Computed values

Compound, Symmetry, Case, Method, Remark, Result, measured
orthorhombic Na5Rb6CsO12, #25, -, r²SCAN, doubtful: the cell and its end members may not have kept one structure, energy of mixing from CsRbO2 and RbNaO2 in the Pmmn structure 26.52 meV/atom, -
monoclinic Nb4Ta2C3, #8, "Hf atom occupying a Ta lattice site (HfTa) (site 2 of 2), 1 in 6", RPBE, -, density of states within about 0.4 eV of the Fermi level 0.452 states/eV per atom, -
monoclinic Ta4ZrC5, #12, -, LDA, -, density of states within about 0.4 eV of the Fermi level 0.297 states/eV per atom, -
monoclinic NbTa3As3P, #5, "Ti atom occupying a Nb lattice site (TiNb), 1 in 4", GGA-PBE, doubtful, substitution energy -0.15 eV, -
α-Pt2Si, -, "Sb atom occupying a Si lattice site (SbSi), 1 in 8", GGA-PBE, -, density of states within about 0.4 eV of the Fermi level 0.252 states/eV per atom, -
NbMoSe4, -, sheet, GGA-PBE, -, calculated band gap 0.00 eV, -
rhombohedral NbAlN2, #166, -, r²SCAN, -, density of states within about 0.2 eV of the Fermi level 0.218 states/eV per atom, -
tetragonal TiLaO3, #140, -, GGA-PBE, -, volume 12.4 Å³ per atom, TiLaO3 (Pm-3m): volume 12.05 Å³/atom (diffraction)